optB88-vdW run on tetragonal Pt2CuIn [P4/mmm, no. 123] (remark: doubtful: it includes the strain energy of another functional's geometry) finished: E_f = -0.31 eV/atom
DFT (PBEsol) run on D022 VAl3 finished: E_f = -0.29 eV/atom; vs lab value: formation enthalpy -111 kJ/mol (at 298 K, by calorimetry)
MS2 run on tetragonal ZrVC2 [P4/mmm, no. 123] (remark: doubtful: it includes the strain energy of another functional's geometry) finished: E_f = -0.47 eV/atom
DFT (PBEsol) run on rhombohedral CaCN2 [R-3m, no. 166] finished: E_f = -0.95 eV/atom; vs lab value: formation enthalpy -84 kcal/mol (298 K)
DFT-LDA run on trigonal TaRuCN [P3m1, no. 156] finished: E_f = -0.13 eV/atom
DFT (PBEsol) run on TiRhAl2 [P4/mmm] finished: E_f = -0.64 eV/atom
r2SCAN meta-GGA run on trigonal ZrTa2C3 [P-3m1, no. 164] finished: E_f = -0.88 eV/atom
PET-OMAD-S (machine-learned potential) run on tetragonal InBN2 [P-4m2, no. 115] finished: E_f = -0.10 eV/atom
DFT (PBEsol) run on rhombohedral V3S2 [R32, no. 155] finished: E_f = -0.60 eV/atom
DFT-LDA run on tetragonal Ga2AlP2As [I-4m2, no. 119] finished: E_f = -0.46 eV/atom
DFT (PBEsol) run on trigonal AuCu2In [P-3m1, no. 164] finished: E_f = 0.13 eV/atom
DFT (PBEsol) run on cubic AuGa2 [Fm-3m, no. 225] finished: E_f = -0.25 eV/atom
DFT (PBE) run on cubic TaW [Pm-3m, no. 221] finished: E_f = -0.09 eV/atom
r2SCAN meta-GGA run on tetragonal Ru2GeHf [P4/mmm, no. 123] finished: E_f = -0.56 eV/atom
DFT (PBEsol) run on hexagonal Nb3VN4 [P-6m2, no. 187] finished: E_f = -1.27 eV/atom
vdW-DF2 run on tetragonal TlGaSe2 [I4/mcm, no. 140] finished: E_f = -0.64 eV/atom